{"formula": "cubic Ba2CaWO6", "sg": "No. 225", "xc": "DFT-HSE06", "calculated Eg [eV]": 4.3, "measured": "Ba2CaWO6 (I4/m): band gap 3.6 eV (powder, diffuse reflectance)"}
{"formula": "monoclinic AgHg4F10", "sg": "No. 12", "xc": "DFT-HSE06", "calculated Eg [eV]": 2.5}
{"formula": "rhombohedral Sc4PtCu2Zn", "sg": "No. 166", "xc": "DFT-r2SCAN", "calculated Eg [eV]": 0.0}
{"formula": "triclinic C14H32Cl8Fe2N4O6", "sg": "No. 2", "xc": "r2SCAN+rVV10", "calculated Eg [eV]": 1.8}
{"formula": "orthorhombic KPdUSe3", "sg": "No. 63", "xc": "DFT-HSE06", "calculated Eg [eV]": 0.7}
{"formula": "monoclinic Cs3Sr2CeO6", "sg": "No. 12", "xc": "DFT-r2SCAN", "calculated Eg [eV]": 0.0}
{"formula": "orthorhombic Mn2CoPt5", "sg": "No. 55", "xc": "DFT-r2SCAN", "calculated Eg [eV]": 0.0}
{"formula": "monoclinic Rb3La2PrTe6", "sg": "No. 12", "xc": "DFT-HSE06", "remark": "4f levels left out", "calculated Eg [eV]": 2.1}
{"formula": "orthorhombic BaIn2O4", "sg": "No. 62", "xc": "DFT-HSE06", "calculated Eg [eV]": 3.4, "measured": "BaIn2O4 (monoclinic, P21/c): band gap 2.8 eV (powder, diffuse reflectance)"}
{"formula": "monoclinic TlSr2TaO6", "sg": "No. 14", "xc": "DFT-HSE06", "calculated Eg [eV]": 3.8}
{"formula": "trigonal Rb3LiPu2O9", "sg": "No. 164", "xc": "DFT-HSE06", "calculated Eg [eV]": 2.7}
{"formula": "KTl2In3Br6", "sg": "C2/m", "xc": "DFT-HSE06", "calculated Eg [eV]": 2.4}
{"formula": "monoclinic C8H13ClN2O4Pd", "sg": "No. 11", "xc": "r2SCAN+rVV10", "calculated Eg [eV]": 4.1}
{"formula": "rhombohedral Mg2GaCr3S8", "sg": "No. 166", "xc": "DFT-HSE06", "calculated Eg [eV]": 2.4}
{"formula": "rhombohedral AcCoH6", "sg": "No. 166", "xc": "DFT-r2SCAN", "calculated Eg [eV]": 2.2}
{"formula": "monoclinic Ac2CuSnO6", "sg": "No. 12", "xc": "DFT-r2SCAN", "calculated Eg [eV]": 1.2}
{"formula": "monoclinic Na2AgF6", "sg": "No. 14", "xc": "DFT-HSE06", "calculated Eg [eV]": 2.4}
{"formula": "Sc2TeS2", "sg": "Immm", "xc": "DFT-HSE06", "calculated Eg [eV]": 1.5}
{"formula": "orthorhombic La4Ru2Rh", "sg": "No. 43", "xc": "DFT-r2SCAN", "calculated Eg [eV]": 0.0}
{"formula": "orthorhombic Ra3PbS4", "sg": "No. 47", "xc": "DFT-HSE06", "calculated Eg [eV]": 2.7}
{"formula": "orthorhombic Ca5VN5", "sg": "No. 57", "xc": "DFT-HSE06", "calculated Eg [eV]": 2.8}
{"formula": "rhombohedral La6MoO12", "sg": "No. 148", "xc": "GW (G0W0@r2SCAN)", "calculated Eg [eV]": 4.2}
{"formula": "monoclinic TlPuI4", "sg": "No. 12", "xc": "DFT-HSE06", "calculated Eg [eV]": 2.3}
{"formula": "tetragonal Fe5NiSi2", "sg": "No. 115", "xc": "DFT-HSE06", "calculated Eg [eV]": 0.0}
{"formula": "tetragonal CaY2Si2", "sg": "No. 127", "xc": "DFT-r2SCAN", "calculated Eg [eV]": 0.0}
{"formula": "monoclinic Sr2PtAs2", "sg": "No. 12", "xc": "DFT-HSE06", "calculated Eg [eV]": 0.0}
{"formula": "ScPt2Zn2Ga2", "sg": "R-3m", "xc": "DFT-r2SCAN", "calculated Eg [eV]": 0.0}
{"formula": "monoclinic Rb2GeOSe2", "sg": "No. 12", "xc": "DFT-HSE06", "calculated Eg [eV]": 3.3}
{"formula": "Cs3PrAc2Te6", "sg": "C2/m", "xc": "DFT-HSE06", "remark": "4f levels left out", "calculated Eg [eV]": 2.3}
{"formula": "LiPaVS4", "sg": "Imma", "xc": "DFT-HSE06", "calculated Eg [eV]": 1.8}
{"formula": "tetragonal Fr2PtO2", "sg": "No. 139", "xc": "DFT-HSE06", "calculated Eg [eV]": 2.9}
{"formula": "Ca3WO6", "sg": "R-3", "xc": "GW (G0W0@r2SCAN)", "calculated Eg [eV]": 5.6, "measured": "Ca3WO6 (P21/c): band gap 3.6 eV (powder, diffuse reflectance)"}